Calculated properties

formula & space group & case & lab value & method & E$_{vac}$ − E$_{CBM}$ [eV] \\
\hline
orthorhombic BaCl2 & Pnma & (001) surface, 4.7 Å film & - & DFT (PBEsol) & 2.08 \\
InAl2N2P & P3m1 & (11-20) surface, 6.9 Å film & - & AM05 & 4.22 \\
Ga$_{2}$AlAs$_{2}$Sb(010) surface & Cm, no. 8 & thickness t = 4.2 Å & - & PBEsol+D3 & 3.59 \\
ordered CdSe$_{0.2}$Te$_{0.8}$(010) surface & R3m, no. 160 & thickness t = 9.1 Å & - & DFT (PBE) & 3.62 \\
K$_{2}$PdC$_{2}$(11-20) surface & P-3m1, no. 164 & thickness t = 5.2 Å & - & HSE06@PBE & 0.68 \\
β-gallium(III) oxide(100) surface & - & thickness t = 11.9 Å & electron affinity 4 eV (single crystal, (100) face, photoemission spectroscopy) & revPBE & 4.56 \\
vacancy-ordered double perovskite cesium hexaiodostannate(111) surface & - & thickness t = 20.0 Å & - & revPBE & 5.12 \\
β-silicon nitride(0001) surface & - & thickness t = 5.8 Å & Si3N4 (amorphous): electron affinity 2.1 eV & PW91 & 3.92 \\